Computed values

With PBE+D3(BJ), we obtain for a neutral Ga monovacancy (V_Ga) (next to 2 As and 2 P) in Ga2Al3P3As2 (Cm, #8) (periodic cell with 30 atoms) (remark: doubtful: the moment doesn't fit the electron count, so bands are partly filled on this k-mesh) a M_tot per cell of 1.37 μB and a max. atomic spin moment ms of 0.162 μB. Calculations on RbLi2Au3 (P-3m1) with DFT-PBE (remark: doubtful: the cell and its end members may not have kept one structure) yield an energy of mixing ΔE_mix (reference states: RbAu and LiAu, both in space group Pm-3m) of 77.33 meV/atom. Calculations on a neutral P interstitial in SnP3 (R-3m) (32-atom cell, P-rich) with RPBE+D3 (remark: doubtful: it includes the strain energy of another functional's geometry) yield an energy of formation of 1.79 eV. With DFT-r2SCAN, we obtain for the SiGeO4(100) surface (P-421m, #113) (film 6.5 angstroms in thickness) a conduction band minimum below the vacuum level of 5.45 eV. With r2SCAN+SOC, we obtain for Li4MgHg2Ge (R3m, #160) (remark: doubtful: it includes the strain energy of another functional's geometry) a heat of formation of -0.35 eV/atom. With WC, we obtain for the TiAu2(001) surface (I4/mmm, #139) (film 4.2 angstroms in thickness) a magnetic moment per atom of 0.15 μB/atom. Calculations on Cu substituting for Zr (Cu_Zr) in HfZrO4 (P-4m2, #115) (sublattice concentration 1/4) with DFT-PBEsol yield a unit-cell edge length c of 5.139 Å, an avg. dopant–NN distance (4 neighbors) of 1.959 Å and a relative change in mean atomic volume of -0.908 %. Calculations on an atomically thin sheet of HfSeS (P3m1, #156) (3-layer) with PBE+D3(BJ) yield a cleavage energy Ecl of 0.40 J m-2. With PET-OMat-S (machine-learned potential), we obtain for the (010) surface of InAl4P3As2 (Cm) (4.0 Å film) a surface energy per unit area of 0.58 J m-2. With DFT-PBE, we obtain for P substituting for C (P_C) (site 1 of 2) in HfTa2C3 (C2/m, #12) (sublattice concentration 1/15) an electronic density of states near the Fermi level (within about 0.4 eV) of 0.289 states/eV per atom. With DFT-PBE, we obtain for a film with its surfaces parallel to the (100) planes of TaAs (~9 Å thick) an E_vac − EF of 4.72 eV. With MS2, we obtain for wurtzite InSb a calculated Eg of 0.00 eV. When InSb (sphalerite, F-43m) is measured, the band gap is 0.18 eV (at Γ). Calculations on Ni2GeSi (P21/m, #11) with DFT-PBE yield a smallest interatomic separation of 2.289 Å. Calculations on an atomically thin sheet of Bi2BrI2Cl3 with MS2 (remark: doubtful: it includes the strain energy of another functional's geometry) yield a heat of formation of -0.82 eV/atom. Calculations on alpha-quartz GeO2 with PBE0@PBE yield a calculated Eg of 5.82 eV. When GeO2 (P3221) is measured, the band gap is 6.6 eV (hexagonal, quartz type). With DFT-r2SCAN, we obtain for the ThGe2(100) surface (Cmmm, #65) (film 4.0 angstroms in thickness) a mean distance to the closest neighbouring atom of 2.713 Å, a separation of the film's two opposite outermost atomic planes of 4.456 Å and a smallest interatomic separation of 2.477 Å. Calculations on a film with its surfaces parallel to the (111) planes of NiSi2 (~9 Å thick, outermost Si replaced by V) with DFT-PBEsol yield a magnetic moment per atom of 0.29 μB/atom. Calculations on the MnCo(11-20) surface (P-6m2, #187) (film 6.1 angstroms in thickness) with WC (remark: doubtful) yield an E_vac − EF of 3.65 eV. With HSE06@PBE, we obtain for a neutral S-on-Te antisite (site 1 of 2) in Pb4SSeTe2 (Pmm2) (32-atom cell) a calculated largest energy gap near the Fermi level of 0.714 eV and a calculated electronic gap between occupied and empty levels of 0.714 eV. With DFT-PBE, we obtain for a neutral Ge-on-Si antisite defect (Ge_Si) (site 4 of 5) in SiGe (Cm, #8) (periodic cell with 30 atoms) a mean outward relaxation of the nearest neighbours around the defect of 0.044 Å and a maximum change in position of a host atom of 0.045 Å. Calculations on the tetragonal Pt2Si(100) surface (film 3.9 angstroms in thickness) with SevenNet-l3i5 (machine-learned potential) (remark: doubtful) yield a surface energy per unit area of 1.25 J m-2. With DFT-PBE, we obtain for InGa5AsP2Sb3 (Cm) a heat of formation of -0.22 eV/atom. Calculations on the (100) surface of η2-AlCu (C2/m) (5.9 Å film) with DFT-PBE yield an electronic density of states near the Fermi level (within about 0.2 eV) of 0.401 states/eV per atom. Calculations on the (110) surface of β-Sn (I41/amd) (10.5 Å film) with PET-OMAD-S (machine-learned potential) yield a surface energy per unit area of 0.61 J m-2. Measurements on Sn (I41/amd) find a mean surface energy of 0.685 J/m² (solid-vapour, at the melting point). Calculations on an atomically thin sheet of ε-GaSe (4-layer) with PBE+D3(BJ) yield a cleavage energy Ecl of 0.30 J m-2. With WC, we obtain for HfNbTa4Si12 (I222, #23) (remark: doubtful: it includes the strain energy of another functional's geometry) a heat of formation of -0.56 eV/atom. Calculations on face-centered cubic Pd with PET-OMat-S (machine-learned potential) yield a V/N of 15.3 Å³/atom. As measured, it has a volume of 14.71 Å³/atom (diffraction). With DFT-r2SCAN, we obtain for the TiTaO4(110) surface (I41md, #109) (film 7.1 angstroms in thickness) an E_vac − EF of 4.50 eV. With PET-OMat-S (machine-learned potential), we obtain for Hf4Zr2TiIrSi8 (Pm, #6) a heat of formation of -0.73 eV/atom. Calculations on ZrSi2 (P21/m, #11) with DFT-PBE yield an electronic density of states near the Fermi level (within about 0.4 eV) of 0.244 states/eV per atom. With DFT-PBEsol, we obtain for ZnSiSb2 (R3m, #160) (remark: without LO-TO splitting) a highest-frequency Γ mode without LO–TO splitting of 359 cm⁻¹. With MACE-MPA-0 (machine-learned potential), we obtain for FeTeS (Pmn21) (remark: doubtful: it relaxed to a cell whose proportions differ from the given one's by over 8%) a V/N of 17.2 Å³/atom.